1. rhombohedral Sr₂SiGeH₁₂ in R3̄m, #166, +2.4% (0001) biaxial strain, out-of-plane dimension fixed: HSE06 hybrid DFT calculated band gap 1.92 eV
2. tetragonal CaYFe₂O₅ in P4/mmm, #123, lattice parameters set to BaYFe₂O₅ values: r2SCAN meta-GGA mean distance to the nearest neighbour 2.124 Å, mean distance from the Ca site to its 12 nearest neighbours 2.930 Å
3. cubic Hf₂PdZn in Fm3̄m, #225: rev-vdW-DF2 density of states within about 0.2 eV of the Fermi level 1.247 states/eV per atom, mean Fermi velocity 3.039 10⁵ m/s
4. In3Ga3P2As4 in P3m1, +1.6% biaxial strain in the (11-20) plane: HSE06 hybrid DFT calculated band gap 0.58 eV
5. Ti2Co3Ni2Al3 in P4mm, at 2 GPa: PBEsol+SOC calculated band gap 0.00 eV
6. tetragonal Ge₂CdBi₂ in I4/mmm, #139: r2SCAN meta-GGA density of states within about 0.2 eV of the Fermi level 0.428 states/eV per atom
7. Lu2IrCo in P4/mmm, at 10 GPa: r²SCAN+SOC net moment 0.14 μB per atom
8. cubic RbFeCl₃ in Pm3̄m, #221, under uniaxial strain of -0.75% in the [001] direction: DFT (PBEsol) volume 22.8 Å³ per atom
9. monoclinic MgLi₂SiS₂Se₂ in Pm, #6, Pm chemical order, 58% hetero-pairs: M06 calculated band gap 4.52 eV
10. delafossite AgInO2 in R-3m: BLYP+D3 mean electron mass 0.28 electron masses
11. Co4Fe3Ni in P-4m2, at 12 GPa: DFT (PBEsol) lattice constant a 3.395 Å, lattice constant c 7.064 Å, density 9.421 g/cm³, mean distance to the nearest neighbour 2.401 Å, shortest distance from Co to its first shell of neighbours 2.401 Å, longest distance from Co to its first shell of neighbours 2.479 Å
12. tetragonal PdAgZnAl in P4₂/mmc, #131: MACE-MPA-0 (machine-learned potential) energy relative to the F-43m order 1.581 meV/atom
13. Ca3SnF2 in Cmcm, at 1 GPa: HSE06 hybrid DFT calculated smallest direct gap 1.511 eV
14. gray As in R3̄m, #166, under uniaxial strain of +3% in the [112̄0] direction: r²SCAN+D3(BJ) lattice constant a 3.758 Å, lattice constant c 10.48 Å, density 5.719 g/cm³, mean distance to the nearest neighbour 2.499 Å, shortest distance from As to its first shell of neighbours 2.499 Å, longest distance from As to its first shell of neighbours 2.539 Å [expt.: unstrained As (R-3m): a = 3.76, c = 10.555 Å (powder, 298 K); unstrained As (gray arsenic (α), R-3m): density = 5.73 g/cm³]
15. tetragonal Ta₂Pd₂AlIn in P4̄m2, #115: r²SCAN+rVV10 (remark: doubtful) mean electron mass 0.37 electron masses
16. orthorhombic Mg₂PbSe₂Te in Cmc2₁, #36, lattice parameters set to Mg₂CdSe₂Te values: HSE06 hybrid DFT mean electron mass 0.56 electron masses
17. trigonal Co₃PtNi₂ in P3m1, #156: r2SCAN meta-GGA density of states within about 0.2 eV of the Fermi level 0.893 states/eV per atom, spin polarisation near the Fermi level -68.91 %, largest spin moment on one atom 1.959 μB
18. trigonal Ti₃PdPt₂Si₃ in P3m1, #156: r2SCAN meta-GGA (remark: doubtful: the average over energy may be far from the value at the Fermi level itself, and can even change the other way) density of states within about 0.2 eV of the Fermi level 0.478 states/eV per atom
19. tetragonal Ta₅Mn₃ in P4/mmm, #123: DFT (PBEsol) density of states within about 0.2 eV of the Fermi level 0.367 states/eV per atom
20. monoclinic Ag₂CdSiS₂Se₂ in C2, #5, -0.8% (001) biaxial strain: DFT (PBEsol) volume 23.0 Å³ per atom
21. trigonal MgHg₅S₂Te₄ in P3m1, #156: DFT (PBEsol) energy of formation -0.23 eV per atom
22. hexagonal Y₃RhPd₂Ga₃ in P6̄2m, #189, lattice parameters set to Sc₃RhPd₂Ga₃ values: HSE06 hybrid DFT calculated band gap 0.00 eV
23. monoclinic C₁₂H₈AgN₅O₃ in C2, #5: r²SCAN+D3(BJ) mean electron mass 2.52 electron masses
24. Nb2Ru3IrCo2 in Pmm2, at 10 GPa: PET-OMAD-S (machine-learned potential) volume 13.0 Å³ per atom
25. rhombohedral ordered PbSe₀.₇₅Te₀.₂₅ in R3m, #160: evGW0@r²SCAN calculated band gap 1.15 eV
26. trigonal Hf₃Zr₆Ti₃Fe₂Se₄ in P31m, #157, under 6 GPa: rVV10 density of states within about 0.4 eV of the Fermi level 0.797 states/eV per atom
27. trigonal LaInGeN₂O₂ in P3m1, #156, lattice parameters set to LaYGeN₂O₂ values: rSCAN calculated smallest direct gap 1.396 eV
28. cubic KYHfTiO₆ in F4̄3m, #216, under 8 GPa: DFT (PBEsol) mean electron mass 0.48 electron masses
29. LaScPd2InGa in P2/m: r2SCAN meta-GGA density of states within about 0.4 eV of the Fermi level 0.647 states/eV per atom
30. trigonal TiSnPtS₆ in P3m1, #156: MS0 hole mass (harmonic mean over directions) 1.525 m_e
31. orthorhombic In₂Te in Cmcm, #63: rev-vdW-DF2 density of states within about 0.2 eV of the Fermi level 0.444 states/eV per atom
32. hexagonal CrSnO₂ in P6₃/mmc, #194, parallel spins: AM05 largest spin moment on one atom 2.837 μB